{"formula": "LaMn2GeSi", "sg": "No. 107", "case": "+0.5% biaxial strain in the (001) plane", "xc": "MS-PBEl", "mean atomic volume [Å³ per atom]": 17.7}
{"formula": "La5Si2O12", "sg": "C2/m", "xc": "hybrid DFT (HSE06)", "mean atomic volume [Å³ per atom]": 14.3}
{"formula": "TiNi3", "sg": "Pmmn", "case": "at 15 GPa", "xc": "MEAM (force field)", "mean atomic volume [Å³ per atom]": 11.1, "lab value": "TiNi3 (P63/mmc) at ambient pressure: volume 11.67 Å³/atom (diffraction)"}
{"formula": "Ag2CO3", "sg": "P21/m", "case": "-1.5% uniaxial strain along [100]", "xc": "BEEF-vdW", "mean atomic volume [Å³ per atom]": 13.9, "lab value": "unstrained Ag2CO3 (P21/m): volume 12.57 Å³/atom (diffraction)"}